Benchmark for C8H2O4Br4 (C2/m)

Volume: calculated: rVV10 15.71 Å³/atom; r2SCAN+rVV10 16.25 Å³/atom; SevenNet-0+D3(BJ) (machine-learned potential) 17.29 Å³/atom | lab: 16.09 Å³/atom (293 K, diffraction)